Computed values

Cr(OH)$_{2}$ [I4$_{1}$22] was studied in r2SCAN meta-GGA, where its volume equals 10.0 Å³/atom. NaF2 [C2/m] was studied in r2SCAN+rVV10, where its volume equals 12.9 Å³/atom. Na$_{2}$Cu$_{2}$Si$_{4}$O$_{11}$ [P$\bar{1}$] was studied in r2SCAN meta-GGA, where its volume equals 13.8 Å³/atom. In the lab, Na2Cu2Si4O11 (P-1) shows a volume of 13.62 Å³/atom (298 K, diffraction). CuSe3S6 [C2] was studied in DFT (PBE), where its volume equals 36.5 Å³/atom. Within r2SCAN meta-GGA, Y$_{2}$Th$_{4}$O$_{11}$ [Cm] is found to have a volume of 14.9 Å³/atom. Sr$_{5}$La$_{2}$V$_{2}$O$_{11}$ [I4/mmm] was studied in r2SCAN+U, where its volume equals 14.9 Å³/atom. KLi$_{2}$AlF$_{6}$ [P6$_{3}$mc] was studied in r2SCAN meta-GGA, where its volume equals 12.4 Å³/atom. Tm3Pd4Ge4 [Immm] was studied in DFT (PBE), where its volume equals 18.5 Å³/atom. In the lab, it shows a volume of 18.25 Å³/atom (diffraction). Within r2SCAN+U, Rb$_{3}$Mn$_{2}$Pd$_{2}$F$_{12}$ [Cm] is found to have a volume of 15.5 Å³/atom. Within r2SCAN meta-GGA, HgMn(SCN)4 [I-4] is found to have a volume of 20.4 Å³/atom. Within r2SCAN meta-GGA, Mg$_{2}$NbN$_{3}$ [P$\bar{1}$] is found to have a volume of 10.5 Å³/atom. Within r2SCAN meta-GGA, NaTl [Cmcm] is found to have a volume of 29.4 Å³/atom. Experimentally, NaTl (Fd-3m) has a volume of 25.97 Å³/atom (diffraction). Within r2SCAN+rVV10, BiTeI [R3m] is found to have a volume of 38.9 Å³/atom. Within r2SCAN meta-GGA, RbXeF$_{5}$ [Imm2] is found to have a volume of 21.5 Å³/atom. LiTiVO$_{4}$ [C2/m] was studied in r2SCAN+U, where its volume equals 10.9 Å³/atom. Within r2SCAN meta-GGA, ReGaSi [I4mm] is found to have a volume of 13.6 Å³/atom.